Tm2In (P63/mmc): calculated and measured properties

Lattice constant a. Calculations give 5.299 Å with GGA-PBEsol. Measurements give 5.274 Å (powder).

Volume. Calculations give 27.34 Å³/atom with GGA-PBEsol, 26.65 Å³/atom with r2SCAN meta-GGA and 27.15 Å³/atom with PET-OMat-S (machine-learned potential). Measurements give 26.58 Å³/atom (diffraction).

Lattice constant c. Calculations give 6.746 Å with GGA-PBEsol. Experiment gives 6.621 Å (powder).